Computed values

formula & space group & system & method & result & observed \\
\hline
Na$_2$Cu$_2$TeO$_6$ & C2/m & - & PBE0+D3(BJ)-ATM & theoretical largest gap near E$_F$ 4.687 eV; theoretical HOMO-LUMO gap 4.687 eV; largest single-site spin moment (m$_{max}$) 0.737 μ_B & - \\
rutile GeO$_2$ & - & N$_\text{O}$ defect, 1 in 16 & PBE0@PBE & theoretical largest gap near E$_F$ 3.603 eV; theoretical HOMO-LUMO gap 3.603 eV; M$_{tot}$ per cell 1 μ_B; largest single-site spin moment (m$_{max}$) 0.303 μ_B & undoped GeO2 (rutile, P42/mnm): band gap = 4.68 eV (10 K, optical absorption) \\